- Mg2TiO4 (magnesium orthotitanate) (space group P-3m1, #164), [1-100]–[0001] shear strain: +3%: DFT-r2SCAN εs 9.6 [experiment: unstrained Mg2TiO4 (alloy, Fd-3m): static permittivity = 14 (microwave dielectric measurement)]
- NaAuS (space group Cmcm, #63): DFT-PBEsol εs 13.3
- RaCaSeTe (space group R3m, #160): DFT-r2SCAN εs 12.2
- PbCd3Se3Te (space group Pmm2, #25), +3% isotropic strain within the (010) plane: DFT-PBEsol εs 12.1
- Mg2KInS4 (space group I-42m): DFT-r2SCAN εs 7.4
- CsRb2MgBr5 (space group Immm): DFT-PBEsol εs 7.5
- Mg3Zn2S5 (space group R3m, #160), lattice parameters set to Cd3Zn2S5 values: DFT-PBEsol εs 8.3
- AgCuScAlS4 (space group I-4, #82): DFT-r2SCAN εs 9.1
- InAl6P7 (space group R3m): DFT-PBEsol εs 10.9
- KIF2 (space group P63/mmc): DFT-PBEsol εs 5.8
- NaAlSe2 (space group C2, #5), uniaxially strained by +1.2% along [010]: DFT-r2SCAN εs 4.5
- Mg3NbSbO8 (space group R3m, #160): DFT-r2SCAN εs 8.9